When In2Al4N3As3 in P3m1 is calculated with DFT-PBEsol, the ΔHf is -0.3 eV/atom. When FeC2N2Se2 in C2/m is calculated with rVV10 (remark: not the ground state), the Hill-averaged Poisson ratio is 0.290. When PbNb2O6 in C2/m, No. 12 is calculated with RS-DDH, the calculated minimum vertical band gap is 4.505 eV. When CuPd2In in Fm-3m, No. 225 (using the HfPd2In cell parameters) is calculated with DFT-r2SCAN, the softest optical mode frequency at q = 0 (negative if unstable) is 68.89 cm^-1. When PtAg3 in Pm-3m, No. 221 (+2% [001] uniaxial strain, lateral dimensions fixed) is calculated with DFT-HSE06, the softest optical mode frequency at q = 0 (negative if unstable) is 104.3 cm^-1. When Se2Br in C2/m, No. 12 is calculated with TM (remark: doubtful: it includes the strain energy of another functional's geometry), the ΔHf is -0.1 eV/atom. We ran DFT-PBEsol on Fe5Al4Si in P4/mmm, No. 123 ((110) plane strained biaxially by +1.5%) (remark: without LO-TO splitting) and found that its highest phonon wavenumber at q = 0 (without LO–TO splitting) is 361 cm^-1. When InSbO4 in F-43m, No. 216 is calculated with rSCAN, the ΔHf is -1.3 eV/atom. When MgLaScCd in F-43m, No. 216 is calculated with SevenNet-0 (machine-learned potential), the cell volume per atom is 27 Å^3/atom. We ran DFT-r2SCAN on Cs3KRb2Au3I3 in Cm (remark: doubtful) and found that its CBM effective mass is 0.57 m_e. When BaZrO3 in I4/mcm, No. 140 (+3% (001) biaxial strain, out-of-plane dimension fixed) is calculated with DFT-PBEsol, the calculated bandgap is 3.0 eV. In the lab, unstrained BaZrO3 (Pm-3m) shows a band gap of 5.02 eV (powder, diffuse reflectance). We ran DFT-PBEsol on KBaAs in F-43m (remark: doubtful) and found that its static relative permittivity is 10. We ran r2SCAN+D4 on CuHg2AlS4 in I-4, No. 82 and found that its cell volume per atom is 22 Å^3/atom. We ran DFT-r2SCAN on LaEuPo2 in P4/mmm, No. 123 and found that its magnetic moment per atom is 1.8 Bohr magnetons per atom. We ran DFT-HSE06 on MnP-type PdSi in Pnma (-3% biaxial strain in the (001) plane, other dimensions held) (remark: without LO-TO splitting) and found that its highest phonon wavenumber at q = 0 (without LO–TO splitting) is 429 cm^-1. We ran r2SCAN+D3(BJ) on ZrTiSnS6 in P3m1, No. 156 and found that its softest optical mode frequency at q = 0 (negative if unstable) is 24.10 cm^-1. When KSbO2 in C2/c is calculated with DFT-HSE06, the calculated bandgap is 2.9 eV. When Pd5PtAg2 in Immm, No. 71 is calculated with DFT-r2SCAN, the ρ is 12.69 g/cm^3, the average nearest-neighbor distance ⟨dNN⟩ is 2.771 Å, the unit-cell edge length a is 5.541 Å, the unit-cell edge length b is 5.582 Å, the c is 7.978 Å and the average bond length from Pd to its 12 closest atoms is 2.794 Å. When Ga2TeSe in R3m, No. 160 ((0001) plane strained biaxially by -1.5%) is calculated with HSE06+D3, the calculated minimum vertical band gap is 1.757 eV, the ΔE vs. the undeformed cell is 4.426 meV/atom and the mean in-plane stress σ∥ (positive = tensile) is -1.811 GPa. Experimentally, GaTe0.5Se0.5 (alloy, monoclinic, C2/m) has a band gap of 1.8 eV (nanostructure, photoluminescence). We ran DFT-HSE06 on Hg2CdSTe2 in Cm (on the lattice of Hg2ZnSTe2) and found that its calculated bandgap is 0.5 eV. When LaIrCuZn in R3m, No. 160 is calculated with DFT-PBEsol, the θD^el is 229.9 K. When MgAl2Se4 in R-3m, No. 166 is calculated with rev-vdW-DF2, the ΔHf is -1.0 eV/atom. When YHfIr2 in P4/mmm, No. 123 is calculated with DFT-HSE06, the calculated bandgap is 0.0 eV. We ran rev-vdW-DF2 on AlGeSe in R-3m, No. 166 and found that its ρ is 4.021 g/cm^3, its average nearest-neighbor distance ⟨dNN⟩ is 2.456 Å, its unit-cell edge length a is 3.884 Å, its c is 33.86 Å and its average distance from the Se site to its 3 nearest neighbors is 2.495 Å.